{"formula": "Ga3B3P2Sb4", "sg": "Cm", "xc": "r²SCAN", "volume [Å^3/atom]": 20.2}
{"formula": "Ag3AsO4", "sg": "R3c", "case": "-0.5% uniaxial strain along [11-20]", "xc": "MACE-MPA-0 (machine-learned potential)", "energy relative to the unstrained structure [meV/atom]": 0.035, "σ_uniaxial (tensile > 0) [GPa]": -0.141}
{"formula": "AgNi3Sn3", "sg": "No. 8", "xc": "BEEF-vdW", "remark": "doubtful: it includes the strain energy of another functional's geometry", "E_f [eV atom⁻¹]": -0.05}
{"formula": "YPtAlGe", "sg": "Cmcm", "case": "-1.5% biaxial strain in the (001) plane", "xc": "BEEF-vdW", "volume [Å^3/atom]": 19.4}
{"formula": "FeSe2Tl", "sg": "No. 12", "case": "-1% uniaxial deformation along [010]", "experiment": "FeSe2Tl (C2/m): a = 11.968, b = 5.48, c = 7.095 Å (powder X-ray diffraction, on the paper's own axes)", "xc": "r²SCAN", "remark": "not the ground state; doubtful", "lattice constant a [angstrom]": 12.04, "lattice parameter b [angstrom]": 5.201, "lattice parameter c [angstrom]": 7.080, "mass density [g/cc]": 7.104, "mean nearest-neighbour (NN) spacing [angstrom]": 2.463, "minimum first-shell coordination distance d_min of Tl [angstrom]": 3.137}
{"formula": "Al2O6SrZr", "sg": "No. 155", "case": "fixed BaAl2ZrO6 cell", "xc": "GW (G0W0 from r2SCAN)", "theoretical E_gap [eV]": 5.31}
{"formula": "Cu2O6ScTa", "sg": "No. 146", "xc": "PBEsol", "remark": "doubtful", "mass density [g/cc]": 6.897, "mean nearest-neighbour (NN) spacing [angstrom]": 1.985, "lattice constant a [angstrom]": 5.137, "lattice parameter c [angstrom]": 14.19, "average nearest-neighbor distance at the 6-coordinate Cu site [angstrom]": 2.091}
{"formula": "Li2Ba2SbBi", "sg": "P-6m2", "xc": "r²SCAN", "E_f [eV atom⁻¹]": -1.10}
{"formula": "Nb2V2Si3", "sg": "C2/m", "xc": "PBEsol", "bulk modulus B0 [GPa]": 191}
{"formula": "FePt2Zn", "sg": "No. 123", "xc": "PBEsol", "elastic modulus C12 [GPa]": 105.6, "elastic modulus C13 [GPa]": 180.2, "elastic modulus C33 [GPa]": 279.4, "elastic modulus C44 [GPa]": 108.1, "highest spin magnetic moment among all atomic sites [μ_B]": 2.960, "Poisson's ratio (Voigt–Reuss–Hill average)": 0.320}
{"formula": "C7H11NO5", "sg": "No. 2", "case": "-2% uniaxial deformation along [010]", "xc": "RS-DDH", "theoretical E_gap [eV]": 5.51}
{"formula": "Rh4CoSi2", "sg": "R-3m", "xc": "MACE-MPA-0 (machine-learned potential)", "E_f [eV atom⁻¹]": -0.55}
{"formula": "ordered Rb0.5K0.5ClF6", "sg": "No. 148", "case": "(11-20)-plane biaxial strain: -2%", "xc": "HSE06", "theoretical E_gap [eV]": 4.60}
{"formula": "GePZr3", "sg": "No. 1", "case": "Cm configuration, 38% heteroatomic pairs", "xc": "r²SCAN", "mass density [g/cc]": 6.206, "mean nearest-neighbour (NN) spacing [angstrom]": 2.578}
{"formula": "Hf2Rh3RuZr2", "sg": "No. 1", "xc": "MACE-MPA-0 (machine-learned potential)", "Hill shear modulus [GPa]": 32.30, "modulus of elasticity (Hill average) [GPa]": 90.65, "maximum zone-centre phonon frequency ω_max of the modelled cell [1/cm]": 222.0, "total energy minus that of the Amm2 configuration in which 40% of pairs are unlike [meV/atom]": 37.36, "Poisson's ratio (Voigt–Reuss–Hill average)": 0.403, "longitudinal acoustic velocity (polycrystalline average) [km s⁻¹]": 4.261}
{"formula": "CoPt7", "sg": "Fm-3m", "case": "+1% biaxial strain in the (001) plane", "xc": "HSE06", "spin polarization near EF [%]": -14.48, "highest spin magnetic moment among all atomic sites [μ_B]": 2.526}
{"formula": "Mn2Se6Ti", "sg": "No. 164", "case": "at a pressure of 4 GPa", "xc": "HSE12", "theoretical E_gap [eV]": 0.00}
{"formula": "KGaPbS4", "sg": "I-4", "xc": "DD-r2SCANH", "theoretical E_gap [eV]": 3.08}
{"formula": "wurtzite CdSe", "case": "+1.2% uniaxial deformation along [1-100]", "experiment": "unstrained CdSe (hexagonal, P63mc): a = 4.3, c = 7.02 Å (single crystal), density 5.655 g/cm³ (single crystal, 298 K)", "xc": "HSE06", "lattice constant a [angstrom]": 4.381, "lattice parameter c [angstrom]": 7.067, "mass density [g/cc]": 5.459, "mean nearest-neighbour (NN) spacing [angstrom]": 2.662, "minimum first-shell coordination distance d_min of Cd [angstrom]": 2.662, "longest Cd–neighbour distance in the first coordination sphere [angstrom]": 2.667}
{"formula": "Fe7Ni", "sg": "No. 10", "xc": "PBEsol", "E_f [eV atom⁻¹]": 0.02}
{"formula": "Sr2MgPBi", "sg": "P4/mmm", "xc": "PET-MAD-S 1.6 (machine-learned potential)", "lowest Γ-point phonon frequency excluding acoustic modes (imaginary reported as negative) [1/cm]": -106.3}
{"formula": "Ba6HfTi3O14", "sg": "Amm2", "xc": "r²SCAN", "remark": "doubtful", "hole eff. mass (directional harmonic avg.) [mₑ]": 1.470}
{"formula": "NaC", "sg": "Fm-3m", "xc": "LAK", "D(E) averaged from about 0.2 eV below to about 0.2 eV above EF [states/eV per atom]": 1.111, "mean magnitude of the group velocity on the Fermi surface [10⁵ m/s]": 3.428}
{"formula": "Al2LaO6Sc", "sg": "No. 164", "case": "+0.5% uniaxial deformation along [11-20]", "xc": "r²SCAN", "lattice constant a [angstrom]": 3.449, "lattice parameter c [angstrom]": 11.48, "mass density [g/cc]": 4.674, "mean nearest-neighbour (NN) spacing [angstrom]": 1.929, "minimum first-shell coordination distance d_min of Sc [angstrom]": 2.180, "longest Sc–neighbour distance in the first coordination sphere [angstrom]": 2.189}